PtTl₂F₆ (space group P3̄m1), -3% uniaxial strain along [1-100] by r²SCANh -> calculated electronic band gap 3.45 eV
Hg₃SSe₂ (space group P3m1), on the lattice of Cd3SSe2 by HSE12 -> calculated electronic band gap 0.18 eV
In₃Se (space group Imm2), on the lattice of In3Te by DFT-HSE06 -> calculated electronic band gap 0.00 eV
CdSb4Te7 (space group P-3m1) by rev-vdW-DF2 -> calculated electronic band gap 0.00 eV
CuAl₂SbSe₂ (space group I4̄m2) by M06-2X -> calculated electronic band gap 3.39 eV
Al₂CS (space group R3̄m) by DFT-PBEsol -> calculated electronic band gap 0.00 eV
Hf₄SnS₃Se₇ (space group P3m1), +1.6% uniaxial strain along [1-100] by PBE0 -> calculated electronic band gap 1.65 eV
C₆H₁₁NO₂ (space group Pna2₁), at 8 GPa by M06-SX -> calculated electronic band gap 6.71 eV
Sr₂Ge₃S₈ (space group C2/m) by evGW0@r²SCAN -> calculated electronic band gap 1.83 eV
MgPt₄PdSb (space group P4/mmm), +1.5% biaxial strain in the (001) plane, other dimensions held by v2-sregTM -> calculated electronic band gap 0.00 eV
ScFe2Ga4 (space group I4/mmm) by DFT (LDA) -> calculated electronic band gap 0.00 eV
hcp Mn, at 10 GPa, started as hcp by DFT-HSE06 -> calculated electronic band gap 0.00 eV; vs expt.: Mn (P4132) at ambient pressure: band gap 0 eV (a metal, no gap)